crystal; space group; case; theory; remark; result; observed
Hf5ZrO3; #157; -; vdW-DF; -; wavenumber of the lowest-lying optical phonon at the Brillouin zone centre (negative if imaginary) 91.07 1/cm; -
AgGaSn; #69; -; BEEF-vdW; -; electronic density of states near the Fermi level (within about 0.2 eV) 0.418 states/eV per atom; -
LiTa3O8; #8; -; r2SCAN; doubtful; average electron effective mass 2.37 m0; -
LaGa6Si; #123; -; PBEsol; without LO-TO splitting; highest Γ-point phonon frequency 261 1/cm; -
Na4AuIBrCl; #10; +1.6% uniaxial strain along [001]; PBEsol; without LO-TO splitting; highest Γ-point phonon frequency 195 1/cm; -
VPtSi; #62; -; r2SCAN; not the ground state; "mass density 10.76 g/cm^3; mean nearest-neighbour (NN) spacing 2.405 Å; unit-cell parameter a 6.133 Å; unit cell dimension b 3.825 Å; c 7.213 Å; average of the 15 shortest interatomic distances from the V site 2.896 Å"; a = 6.172, b = 3.81, c = 7.218 Å (powder XRD, on the paper's own axes)
wurtzite boron monophosphide; -; -3.6% uniaxial strain along [0001], other dimensions held; PBEsol; -; "wavenumber of the lowest-lying optical phonon at the Brillouin zone centre (negative if imaginary) 195.5 1/cm; average high-frequency dielectric constant 9.260; long-wavelength refractive index n∞ averaged over polarisation directions 3.043; double refraction (ne − no) 0.031"; "unstrained BP (zinc-blende, F-43m): electronic permittivity = 8.2; unstrained BP (zincblende, F-43m): refractive index = 3.1 (visible range)"
Sc4GaB3O12; #2; -; r2SCAN; without LO-TO splitting; highest Γ-point phonon frequency 1964 1/cm; -
bismuth oxyselenide; #139; +0.5% uniaxial strain along [001]; PBEsol; -; calculated lowest direct bandgap 1.444 eV; -
W2TaAl3; #65; -; PET-OMat-S (machine-learned potential); -; "GH 76.67 GPa; Young's modulus E in the Hill approximation 201.4 GPa; ν_VRH 0.313; speed of sound (longitudinal, polycrystalline) 5.073 km s⁻¹; isotropic aggregate VS 2.646 km s⁻¹; Debye temperature ΘD from the average sound velocity 350.4 K"; -
half-Heusler ScRhTe; -; -; PBEsol; without LO-TO splitting; highest Γ-point phonon frequency 226 1/cm; -
Zr2GeS5Te; #8; -; rVV10; -; atomic volume 25.1 Å^3/atom; -
Ta2W2Ag; #139; -; PBEsol; -; "ρλ perpendicular to the c-axis 9.555 10⁻¹⁶ Ω m²; ρ0λ along c 19.83 10⁻¹⁶ Ω m²; ν_VRH 0.396; speed of sound (longitudinal, polycrystalline) 4.165 km s⁻¹; isotropic aggregate VS 1.728 km s⁻¹; Debye temperature ΘD from the average sound velocity 227.4 K"; -
VWNbRu; F-43m; -; PBEsol; -; "electronic density of states near the Fermi level (within about 0.2 eV) 0.692 states/eV per atom; GH 117.9 GPa; Young's modulus E in the Hill approximation 307.5 GPa; second-order elastic constant C11 464.6 GPa; second-order elastic constant C12 159.9 GPa; second-order elastic constant C44 99.21 GPa"; -
NaLi2Tl2Br5; #8; -; PBEsol; doubtful: the cell and its end members may not have kept one structure; excess enthalpy over a mechanical mixture of C2/m Na3Tl2Br5 and C2/m Li3Tl2Br5 11.47 meV atom⁻¹; -
Ti3W3Au2; #155; -; PET-MAD-S 1.6 (machine-learned potential); -; atomic volume 16.1 Å^3/atom; -
MgAg2GeS4; #111; -; LDA; -; atomic volume 21.5 Å^3/atom; -
YAgO2; #194; at 8 GPa; LDA; -; calculated band-gap energy 2.87 eV; -
Rb2NaZnF6; Fm-3m; -; SevenNet-0 (machine-learned potential); -; wavenumber of the lowest-lying optical phonon at the Brillouin zone centre (negative if imaginary) 49.27 1/cm; -
NbCu3; #194; -; WC; -; calculated band-gap energy 0.00 eV; -
LaAlTe2; #6; -1.2% uniaxial strain along [001]; SCAN0; -; calculated lowest direct bandgap 1.617 eV; -
SrMgPdZn; R3m; -; r2SCAN; -; "electronic density of states near the Fermi level (within about 0.2 eV) 0.505 states/eV per atom; average electron speed at the Fermi level 6.432 10⁵ m/s; intraband plasma frequency ωp (isotropic average) 5.373 eV; in-plane Drude plasma frequency 6.062 eV; Drude plasma energy ħω_p along the c axis 3.621 eV; (ρλ)_avg over directions 13.23 10⁻¹⁶ Ω m²"; -
CsLiS; #187; -; HSE06; -; calculated band-gap energy 3.27 eV; -
CsHF; #12; -; PBEsol; without LO-TO splitting; highest Γ-point phonon frequency 3972 1/cm; -